Computed values

Fe<sub>3</sub>Pt<sub>2</sub>Mn in P4/mmm
functional: PET-OMat-S (machine-learned potential)
formation energy: -0.11 eV per atom

Ge3Sn3N8 in Cc
functional: SevenNet-0 (machine-learned potential)
formation energy: 0.09 eV per atom

Ti<sub>3</sub>Se<sub>4</sub>Te<sub>2</sub> in P-3m1
functional: PBE+D3(BJ)
formation energy: -0.98 eV per atom

HfZrF<sub>8</sub> in P2
functional: PBE+D3(BJ)
formation energy: -3.65 eV per atom

KNbCl<sub>6</sub> (potassium hexachloroniobate(V)) in P2<sub>1</sub>
functional: PBE+D3(BJ)
formation energy: -1.57 eV per atom

TiTa2W2Cr in C2/m
functional: DFT-PBE
formation energy: -0.06 eV per atom

ZnZrO3 in R3c
functional: DFT (LDA)
formation energy: -2.85 eV per atom

Ni<sub>2</sub>NBr in P-4m2
functional: DFT (LDA)
remark: doubtful: it includes the strain energy of another functional's geometry
formation energy: -0.07 eV per atom

Ta<sub>3</sub>VTe<sub>8</sub> in P3m1
functional: MACE-MPA-0 (machine-learned potential)
remark: doubtful: it includes the strain energy of another functional's geometry
formation energy: -0.34 eV per atom

Sb<sub>3</sub>Ga<sub>2</sub>PAs<sub>4</sub> in R3m
functional: PBE+D3(BJ)
remark: doubtful: the cells may differ in a second way, such as a distortion that only some of them made, so their differences needn't come from the stated change
formation energy: -0.06 eV per atom

In<sub>2</sub>Ga<sub>2</sub>Se<sub>3</sub>Te in P3m1
functional: DFT (LDA)
formation energy: -0.45 eV per atom

BaFe<sub>2</sub>P<sub>2</sub> in I4/mmm
functional: revPBE
formation energy: -0.78 eV per atom

Ta3N5 in Cmcm
functional: revPBE
remark: doubtful: it includes the strain energy of another functional's geometry
formation energy: -0.87 eV per atom
experiment: formation enthalpy = -849.8 kJ/mol, or -1.101 eV/atom (powder, high-temperature oxide melt drop solution calorimetry)

RuIrSi<sub>4</sub> in R-3m
functional: DFT-PBE
remark: doubtful: it includes the strain energy of another functional's geometry
formation energy: -0.35 eV per atom

Ta2Co3Ag in R-3m
functional: MACE-MPA-0 (machine-learned potential)
formation energy: 0.15 eV per atom

Ga<sub>2</sub>AlPAs<sub>2</sub> in I-4m2
functional: PET-OMAD-S+D3(BJ) (machine-learned potential)
formation energy: -0.33 eV per atom

Pb4C3Ge in Cm
functional: optB88-vdW
formation energy: 0.78 eV per atom

GaGeSbTe4 in I-4m2
functional: DFT-PBEsol
formation energy: -0.03 eV per atom

Pt<sub>2</sub>Co<sub>2</sub>SiTi<sub>3</sub> in Pm
functional: DFT-PBEsol
formation energy: -0.67 eV per atom

AlB<sub>3</sub>N<sub>4</sub> in C2/m
functional: DFT (LDA)
remark: doubtful: it includes the strain energy of another functional's geometry
formation energy: -1.34 eV per atom

MgCd2Te3 in I-4m2
functional: PBE+D3
formation energy: -0.55 eV per atom

Hf<sub>4</sub>ZrS<sub>10</sub> in C2/m
functional: SevenNet-l3i5 (machine-learned potential)
formation energy: -1.33 eV per atom

Ag<sub>3</sub>Cu<sub>3</sub>Sn<sub>2</sub> in Pmm2
functional: DFT-r2SCAN
formation energy: 0.10 eV per atom

Hg<sub>5</sub>S<sub>3</sub>Te<sub>2</sub> in I4/mmm
functional: PET-OMat-S (machine-learned potential)
formation energy: 0.04 eV per atom